| compound | space group | system | functional | remark | result | lab value |
|---|---|---|---|---|---|---|
| CsCd₄P₂As | P4/mmm | - | HSE | - | volume 27.3 Å³ per atom | - |
| FeZn₂Cu | P4/mmm | - | r²SCAN | without LO-TO splitting | highest-frequency Γ mode without LO–TO splitting 244 cm-1 | - |
| h-BN | P63/mmc | - | DD-r2SCANH | - | theoretical energy gap 6.75 eV | band gap = 6.0 eV (hexagonal (α-BN), approximate) |
| Mg₅CdO₆ | P4/mmm | - | GGA-PBEsol | without LO-TO splitting | highest-frequency Γ mode without LO–TO splitting 656 cm-1 | - |
| Mg₅ZnTe₆ | P3̄1m | uniaxial strain ε = -1% along [0001] | PET-MAD-S 1.6 (machine-learned potential) | - | volume 25.8 Å³ per atom | - |
| alpha-cristobalite GeO₂ | - | - | r2SCAN+D3(BJ)-ATM | without LO-TO splitting | highest-frequency Γ mode without LO–TO splitting 943 cm-1 | GeO2 (rutile, P42/mnm): highest zone-centre phonon = 870 cm⁻¹ (single crystal, nonpolarized backscattering Raman) |
| ordered Ba₀.₅Ca₀.₅AgAs₀.₇₅P₀.₂₅ | Cm | - | HISS+SOC | - | hole eff. mass (directional harmonic avg.) 0.111 m_0; E_mix (ref. BaCaAg₂As₂ and BaCaAg₂P₂, both P3̄m1) 2.265 meV/atom | - |
| LuPd₂Ag | P4/mmm | - | HSE | without LO-TO splitting | highest-frequency Γ mode without LO–TO splitting 170 cm-1 | - |
| ordered CdS₀.₂Te₀.₈ | I4̄ | under +1.12% shear between [001] and [110] | HSE | - | ⟨dNN⟩ 2.701 Å; minimum first-shell distance around Te 2.824 Å; longest Te–X distance (X = first-shell neighbor) 2.853 Å | - |
| Ba₂InO₃Br | P4/nmm | +2% (001) biaxial strain | SOGGA11-X | - | theoretical energy gap 5.15 eV | - |
| Sc₂TiN₂ | Immm | in the unit cell of Sc₂ZrN₂ | GGA-PBEsol | - | electron-phonon resistivity at 300 K 39.8 μΩ·cm | - |
| AgPb₂Br₅ | C2/c | - | LDA | doubtful: it includes the strain energy of another functional's geometry | formation energy -1.05 eV atom⁻¹ | - |
| AuCrS₂ | R3̄m | +2% (101̄0) biaxial strain | mBEEF | - | net magnetization 0.00 μB per atom | - |
| LaInSi₂ | P3̄m1 | -1.5% (112̄0) biaxial strain | r²SCAN | - | near-Fermi-level density of states (DOS, window half-width ≈ 0.2 eV) 0.277 states/eV per atom; E_strained − E_unstrained 4.140 meV/atom; mean in-plane stress (negative in compression) -1.882 GPa | - |
| CuMg₂GaS₄ | I4̄ | - | PET-OMAD-S (machine-learned potential) | - | bulk elastic modulus 68 GPa | - |
| ordered Sn₀.₅Ge₀.₅O₂ | I4̄m2 | at 5 GPa | r²SCAN | - | ΔV/V0 -2.597 % | - |
| TaTi₂C₃ | P6̄m2 | - | WC | - | near-Fermi-level density of states (DOS, window half-width ≈ 0.4 eV) 0.513 states/eV per atom | - |
| Zr₃AgZn₂ | P4/mmm | -1.6% (001) biaxial strain | r²SCAN | - | relative change in the (001) interplanar spacing 2.686 % | - |
| rock-salt BaO | Fm3̄m | +0.5% (001) biaxial strain | PET-OMat-S (machine-learned potential) | - | E_strained − E_unstrained 0.436 meV/atom; mean in-plane stress (negative in compression) 0.622 GPa | - |
| MgCdZnO₃ | Imm2 | - | HSE | doubtful: it includes the strain energy of another functional's geometry | formation energy -1.75 eV atom⁻¹ | - |
| ordered SrZn₂Al₀.₅Ga₀.₅Ge | Amm2 | - | HSE | - | volume 20.6 Å³ per atom | - |
| chalcopyrite CuAlTe₂ | - | -2.4% biaxial (001) strain at constant perpendicular cell length | GGA-PBEsol | without LO-TO splitting | highest-frequency Γ mode without LO–TO splitting 338 cm-1 | - |
| ordered Zn₀.₇₅Cd₀.₂₅O | P4̄3m | - | PET-MAD-S 1.6 (machine-learned potential) | - | κl,avg (300 K) 21.40 W/(m·K); orientation-averaged phonon thermal conductivity at 300 K for isotopically pure material 23.10 W/(m·K) | - |
| CsKH2 | R3m | - | AM05 | - | hole eff. mass (directional harmonic avg.) 0.856 m_0 | - |